Calculations on tetragonal CsLiBrCl [P4/nmm, tetragonal] with PBE yield an effective mass of electrons of 0.40 m0. Calculations on Cu incorporated on the Pd sublattice (CuPd) in pyrite PdSe$_{2}$ (1 in every 8 substituted) with SevenNet-l3i5 (machine-learned potential) yield a substitution energy of 0.40 eV. Calculations on a neutral interstitial Cu atom (Cu$_{i}$) in rhombohedral In$_{7}$PAs$_{6}$ [R3, rhombohedral] (28-atom supercell, elemental reference states) with r²SCAN+D3(BJ) (remark: doubtful: it includes the strain energy of another functional's geometry) yield a formation energy of 1.90 eV. Calculations on the (111) Pd surface (9.0 Å slab) with PW91 yield a work function of 5.40 eV. In experiments on it, the work function is 5.68 eV (single crystal, (111) face, photoelectron threshold yield in ultrahigh vacuum). Calculations on Pb6SeSTe4 [Cmmm, no. 65] with PBEsol yield a volume of 31.4 Å^3/atom. With PET-OMAD-S (machine-learned potential), we obtain for Se substituting for P in InAlPAs [Pmm2] (1 in 8) a substitution energy of -0.41 eV. With PBEsol, we obtain for the (100) monoclinic In$_{3}$GaTe$_{2}$Se$_{2}$ surface [C2, monoclinic] (12.2 Å slab) (remark: doubtful: the cells may differ in a second way, such as a distortion that only some of them made, so their differences needn't come from the stated change) an IP of 4.83 eV. Calculations on trigonal MoSeS [P-3m1, trigonal] with r²SCAN0 yield a theoretical largest gap near E$_{F}$ of 1.763 eV and a theoretical energy separation between the highest filled and lowest empty states of 1.763 eV. In experiments on MoSeS (P3m1), the optical gap is 1.78 eV (film, 1 layer, 0 K, photoluminescence of the neutral exciton).